Sb4SeS6 (P2) by HSE06, on the structure from r2SCAN+rVV10 => electronic permittivity in HSE06 8.47
olivine-type Ca2GeS4 by HSE06 => calculated least direct gap 3.73 eV
Zn2BeSi3N6 (Pna21) by HSE06 => formation energy -0.99 eV per atom
YTb5N4 (R-3m) by r2SCAN => volume 18.7 Å³ per atom
N-niobium(V) oxide by HSE06 => volume 14.0 Å³ per atom [expt.: Nb2O5 (C2/c): volume 11.91 Å³/atom (diffraction)]
YGeAsO6 (P312), temperature: 300 by HSE06 => lattice thermal conductivity along c at 300 K by the Boltzmann equation in HSE06 11.97 W/(m K)
ZnBeAs2 (Pca2_1) by HSEsol => volume 17.0 Å³ per atom
Cs4Na2Y2O2F10 (010) (Fmmm) by r2SCAN+rVV10 => surface energy 0.39 J/m²
MgCd3Ge2Te3Se3 (R3m) by DD-RSH-CAM with spin-orbit coupling => calculated band gap 1.25 eV
D03 Ta3W (Fm-3m) by r2SCAN => density 17.36 g/cm³, energy above competing phases 24 meV/atom, cohesive energy 8.00 eV/atom, states at Fermi level 0.98 per eV per atom
Na4CaC3N6 (Im-3m) by r2SCAN => formation energy -0.73 eV per atom
cobalt monosulfide (F-43m) by HSE06 => calculated band gap 2.43 eV
BiThSb (I4/mmm) by r2SCAN+rVV10 => net magnetic moment 0.00 μB per atom
K4MgP14 (C2/c) by HSE06 => calculated least direct gap 2.81 eV
V3B7 (P6/m) by r2SCAN => formation energy -0.67 eV per atom
CaSn2(OH)6 (R-3) by r2SCAN => density 3.14 g/cm³, energy above competing phases 79 meV/atom, cohesive energy 4.05 eV/atom
Pd3LiH4 (120) (Pbam) by PBEsol => surface energy 0.89 J/m²
GaHgCuTe3 (Cm) by r2SCAN => density 6.65 g/cm³, energy above competing phases 13 meV/atom, cohesive energy 2.62 eV/atom
Ti4Li3O8 (P-4m2) by r2SCAN => shear modulus 115 GPa, Young's modulus 281 GPa
PbCa3S4 (I4/mmm), carriers: both by HSE06 => electron mass in HSE06, in the lightest direction 0.12 mₑ, density-of-states mass of the electrons in HSE06 0.89 mₑ, assured density-of-states mass of the electrons in HSE06 0.89 mₑ, complexity factor of the electrons in HSE06 10.8, assured complexity factor of the electrons in HSE06 10.8, least vertical distance from the electrons' band to the next, near its edge, in HSE06 1.27 eV
AgInTe2 (R3m), temperature: 300, bands: hse06 by Boltzmann transport with scattering in proportion to the density of states (r2SCAN's bands fitted to HSE06's, with spin-orbit coupling) => Seebeck coefficient without doping at 300 K, with scattering in proportion to the density of states -6 μV/K
Ti2ZrB6 (P6/mmm) by r2SCAN => bulk modulus 252 GPa
IrAlSi6 (R-3m) by r2SCAN => net magnetic moment 0.00 μB per atom
Sr2GeMoO6 (P4/mmm), wavelength: 633, thickness: 10 by r2SCAN+rVV10 => mean absorption of a small sphere in water from 700 to 1350 nm 18.3 μm² per μm³, mean ε2 of the transitions between bands from 800 to 2500 nm 3.7